Calculated properties

27R-silicon carbide / DFT-r2SCAN / length of lattice vector a 3.077 Å / unit-cell edge length c 67.98 Å / volumetric mass density 3.225 g/cm³ / average nearest-neighbor distance 1.884 Å / shortest C–X distance (X in the first shell) 1.883 Å / maximum first-shell bond length around carbon 1.894 Å [measured: a = 3.08, c = 68 Å (27R), density 3.21 g/cm³ (27R)]
octalithium plumbate (Li8PbO6) in R-3, #148 / SevenNet-l3i5+D3(BJ) (machine-learned potential) / formation enthalpy -1.8 eV per atom
Ti2PtNiSi4 in Pm / WC (remark: doubtful: it includes the strain energy of another functional's geometry) / formation enthalpy -0.6 eV per atom
SnSiO4 in P321, #150 / DFT-PBEsol / formation enthalpy -2.0 eV per atom
Li3CuO3 in P42/mnm, #136, (001) plane strained biaxially by +3% / DFT-PBE / out-of-plane strain normal to (001) -2.499 %
HfVSe4 in P2/m, #10, (100) plane strained biaxially by -1.5% / DFT-PBEsol (remark: doubtful: the average over energy may be far from the value at the Fermi level itself, and can even change the other way) / DOS near EF (about ±0.2 eV) 0.452 states/eV per atom / spin polarisation near the Fermi level 60.83 %
Mg3Zn5SSe7 in Pm, #6, under biaxial strain of +3% in the (010) plane, other dimensions fixed / PBE0@PBE / theoretical minimum direct band gap 2.928 eV
vanadium diselenide (VSe2) in P-3m1, #164 / PBE+D3(BJ) (remark: not the ground state) / V/N 19 Å^3/atom
Au5Cu3Sn8 in P2/m, #10, uniaxial [001] strain of +1% / DFT-PBEsol / V/N 21 Å^3/atom
MgZnSe2 in R3m, #160, +3% axial strain along [0001] at fixed cross-section / HSE06@PBE / theoretical minimum direct band gap 2.472 eV
brookite TiO2 in Pbca / DFT (LDA) / theoretical minimum direct band gap 2.261 eV [measured: band gap 3.2 eV (brookite, approximate)]
Sc2CuS3Se in P-6m2, -0.75% uniaxial strain along [11-20] / PBE+D3(BJ) / length of lattice vector a 3.751 Å / unit-cell edge length c 12.04 Å / volumetric mass density 3.740 g/cm³ / average nearest-neighbor distance 2.428 Å / shortest S–X distance (X in the first shell) 2.159 Å / maximum first-shell bond length around sulfur 2.470 Å
CaPd5 in P6/mmm, #191, (0001) plane strained biaxially by +0.8% / DFT-PBEsol / V/N 18 Å^3/atom [measured: unstrained CaPd5 (P6/mmm): volume 16.15 Å³/atom (diffraction)]
thallium bismuth sulfide (TlBiS2) in R-3m, #166, uniaxial [11-20] strain of -3.6% / DFT (LDA) / lowest zone-centre optic mode frequency (negative when imaginary) 51.35 cm^-1
SnSi2O6 in C2, #5, at 16 GPa / DFT (LDA) / maximum first-shell bond length around oxygen 1.652 Å / change in cell volume -26.75 %
RbHf2PCl6 in P4/mmm, #123 / DFT-PBE (remark: doubtful: it includes the strain energy of another functional's geometry) / formation enthalpy -0.9 eV per atom
InGaO3 in Cm, #8 / DFT-PBEsol / shortest Ga–X distance (X in the first shell) 1.873 Å / maximum first-shell bond length around gallium 2.095 Å
LiAgF2 in P63/mmc, #194 / DFT-PBEsol / relative energy vs. the Cm polymorph -33.93 meV atom⁻¹
Al2AsSb in Pmn21 / GLLB-SC / reciprocal of the direction-averaged inverse hole effective mass 0.359 mₑ
Pt3RuGe2Si2 in Pm, #6 / MACE-MPA-0 (machine-learned potential) / formation enthalpy -0.6 eV per atom
Cu2SeSO8 in Amm2, #38 / DFT-PBEsol / maximum first-shell bond length around selenium 1.694 Å
Sr2NBr in R-3m / SevenNet-0 (machine-learned potential) / V/N 25 Å^3/atom [measured: volume 24.37 Å³/atom (diffraction)]
Mn2CoNi in P2/m, #10, under biaxial strain of +2.4% in the (001) plane, other dimensions fixed / SevenNet-0 (machine-learned potential) / energy difference ΔE with respect to the unstrained lattice 13.21 meV atom⁻¹ / half-trace of the in-plane stress tensor (compression negative) 7.529 GPa
CrFeSeTe in P3m1, #156 / DFT-PBEsol / avg. Fermi velocity vF 3.004 10⁵ m/s / maximum atom-resolved spin moment 2.837 μB